| formula | symmetry | case | method | result | experiment |
|---|---|---|---|---|---|
| Sc2Zr5O13 | R3 | - | r2SCAN+SOC | valence-band spin-splitting energy 0.00 meV; conduction-band spin splitting 0.00 meV | - |
| C10H10O4 | P-1 | - | r2SCAN+rVV10 | volume per atom 9.4 Å³ per atom | volume 9.91 Å³/atom (100 K, diffraction) |
| CsZnRuF₆ | No. 74 | 99Ru Mössbauer spectrum | DFT-r2SCAN | Ru Mössbauer isomer shift with respect to ruthenium metal -0.77 mm/s; eQV_zz(Ru) -1.64 mm/s; zz component of the Ru electric-field-gradient tensor in its principal axis system -21.2 ×10²¹ V/m²; asymmetry parameter of the electric field gradient at Ru 0.18 | - |
| Sc₄GaSnC₂ | No. 187 | - | DFT-r2SCAN | theoretical band gap 0.00 eV | - |
| Ca₂Pd₃ZnGa₄ | No. 115 | - | DFT-r2SCAN | hyperbolic bandwidth 0.00 eV; mean interband ε″ (800–2500 nm) 40 | - |
| Nd4MnOSe6 | P63mc | - | DFT-r2SCAN | ⟨μ_spin(Mn)⟩ including induced moments 5 Bohr magnetons | - |
| TlCu₂NbS₄ | No. 40 | - | DFT-r2SCAN | volume per atom 23.4 Å³ per atom | - |
| Mg4ZnTa3N8 | R-3m | - | DFT-r2SCAN | volume per atom 10.4 Å³ per atom | - |